According to PBE+D3, hexagonal Mn3Ge has a formation energy of -0.17 eV per atom.
In experiments on BiFeO3 (perovskite), the saturation moment per atom is 0.01 μB (in a saturating field, 5 K, weak ferromagnetism of canted antiferromagnet, epitaxial film, SQUID magnetometry). According to revPBE, R-phase bismuth ferrite (remark: in its own antiferromagnetic order) has a magnetic moment of 0.00 μB per atom.
At the HSE06 level, Mn3Ta2O8 (I41/a) shows a formation energy of -2.51 eV per atom.
At the PBE level, Ag2VI3O11 (Pbca) shows a lattice constant a of 7.198 Å, a lattice constant b of 35.707 Å and a lattice constant c of 8.130 Å.
As measured, CuSCN (rhombohedral beta-CuSCN, R3m) has a smallest direct gap of 3.84 eV (film, UV-vis absorption). At the HSE06 level, CuSCN (Pbca) (on the r2SCAN structure) shows a calculated least direct gap of 3.75 eV.
In the lab, DyAs (Fm-3m) shows a = 5.78 Å (NaCl type). According to HSE06, dysprosium arsenide (Fm-3m, #225) has a lattice constant a of 5.802 Å.
Experimentally, CuGaS2 (I-42d) has a band gap of 2.38 eV (chalcopyrite, 298 K). At the PBE0 level, chalcopyrite copper gallium sulfide shows a calculated least direct gap of 2.83 eV.
Experimentally, TiNi (P21/m) has a volume of 13.70 Å³/atom (diffraction). At the BLYP level, B2 TiNi (Pm-3m) shows a volume of 14.1 Å³ per atom.
At the PBE0 level, BaGd2ZnO5 (Pnma) (remark: in its own antiferromagnetic order) shows a magnetic moment of 0.00 μB per atom.
As measured, AgGaTe2 (I-42d) has a band gap of 1.36 eV. According to r2SCANh, chalcopyrite silver gallium telluride has a calculated band gap of 1.29 eV.
Experimentally, Ba2V4Te3O18 (C2/c) has a volume of 15.09 Å³/atom (293 K, diffraction). According to HSEsol, Ba2V4Te3O18 (C2/c, #15) has a volume of 14.8 Å³ per atom.
Measurements on Hg3Se2Br2 (C2/m) find a band gap of 2.22 eV (direct). According to LC-ωPBE, Hg3Se2Br2 (C2/m) (on the r2SCAN+rVV10 structure) has a calculated least direct gap of 7.16 eV.